DFT results

We ran WC on Pb2AsNbO6 [No. 25] (remark: doubtful: it includes the strain energy of another functional's geometry) and found that its formation energy is -1.76 eV/atom.

When BiGaO4 [No. 152] is calculated with DFT (PBE) (remark: doubtful), the mh* (harmonic average over directions) is 5.080 m_e.

We ran DFT (PBE) on AlGa2InO6 [No. 8] and found that its calculated band gap is 2.00 eV.

We ran PET-OMat-S (machine-learned potential) on CoFe2Si [No. 123] and found that its min. optical phonon freq. at Γ (imag. as negative) is 165.2 cm^-1.

When HgCdAsCl [No. 156] is calculated with DFT-LDA, the formation energy is -0.29 eV/atom.

We ran r2SCAN meta-GGA on a 2D sheet of germanium telluride and found that its electron affinity (EA) is 3.30 eV.

We ran DFT (PBE) on TiHf2C3 [No. 164] and found that its calculated band gap is 0.00 eV.

When CuPb2TeO6 [No. 225] is calculated with MACE-MPA-0 (machine-learned potential) (remark: doubtful: it relaxed to a cell whose proportions differ from the given one's by over 8%; without LO-TO splitting), the top zone-centre optical mode is 643 cm^-1.

When Co2RuTa [No. 123] is calculated with DFT-LDA, the density of electronic states g(E) within roughly 0.2 eV on either side of the Fermi level is 0.973 states/eV per atom and the average Fermi velocity is 3.430 10⁵ m/s.

We ran MACE-MPA-0 (machine-learned potential) on NbZrSr2O6 [No. 25] and found that its formation energy is -3.12 eV/atom.

We ran r2SCAN meta-GGA on NbCu3Se3S [No. 160] (under biaxial strain of +2% in the (11-20) plane) and found that its calculated smallest direct gap is 2.014 eV.

We ran r2SCAN meta-GGA on WMnSr2O6 [No. 225] (same cell size and shape as Sr2CuWO6) and found that its density of electronic states g(E) within roughly 0.2 eV on either side of the Fermi level is 0.136 states/eV per atom, its spin polarization near the Fermi level is 24.25 % and its maximum local spin moment is 4.383 Bohr magnetons. In the lab, unstrained WMnSr2O6 (P21/c) shows an ordered moment of 4.54 μB (for Mn, 2.4 K, neutron powder diffraction).

When Ti2Hf2CN3 [No. 160] is calculated with WC, the calculated band gap is 0.00 eV.

We ran r2SCAN meta-GGA on Hg4SSe3 [P3m1] (-2.4% biaxial strain in the (0001) plane) and found that its unit cell dimension a is 4.228 Å, its lattice parameter c is 14.50 Å, its ρ_calc is 7.923 g cm⁻³, its mean distance to the closest neighbouring atom is 2.616 Å, its shortest Hg nearest-neighbour distance is 2.546 Å and its longest Hg bond length in the first coordination shell is 2.667 Å.

When a sheet of MnPTe3 is calculated with DFT (PBE), the magnetic moment per atom is 0.33 μB per atom.

When Nb5TaTiN7 [No. 107] is calculated with PW91, the calculated band gap is 0.00 eV.

We ran SevenNet-l3i5+D3(BJ) (machine-learned potential) on In4Te2SeS [P3m1] and found that its volume per atom is 31.9 A^3/atom.

When LuYO3 [No. 156] is calculated with DFT (PBE), the calculated smallest direct gap is 4.121 eV.

We ran DFT (PBE) on B3AlP2Sb2 [No. 38] and found that its density of electronic states g(E) within roughly 0.2 eV on either side of the Fermi level is 0.167 states/eV per atom.

When pyrite copper disulfide (-3% strain applied along the [111] axis) is calculated with DFT (PBEsol), the volume per atom is 15.3 A^3/atom. In experiments on unstrained CuS2 (Pa-3), the volume is 16.17 Å³/atom (diffraction).

We ran DFT-LDA on calcium carbide [No. 166] and found that its volume per atom is 15.8 A^3/atom. When CaC2 (P-1) is measured, the volume is 16.32 Å³/atom (diffraction).

We ran DFT (PBEsol) on Si2CGe [No. 115] and found that its volume per atom is 14.9 A^3/atom.

When tetragonal tungsten disilicide is calculated with DFT (PBE), the unit cell dimension a is 3.227 Å, the lattice parameter c is 7.866 Å, the ρ_calc is 9.729 g cm⁻³, the mean distance to the closest neighbouring atom is 2.613 Å, the shortest W nearest-neighbour distance is 2.628 Å and the longest W bond length in the first coordination shell is 2.630 Å. In experiments on it, a = 3.212, c = 7.88 Å (tetragonal) and the density is 9.8 g/cm³.

We ran BLYP on NiAs-type magnesium telluride (under biaxial strain of -1% in the (10-10) plane) and found that its volume per atom is 28.1 A^3/atom. As measured, unstrained MgTe (P63mc) has a volume of 33.00 Å³/atom (diffraction).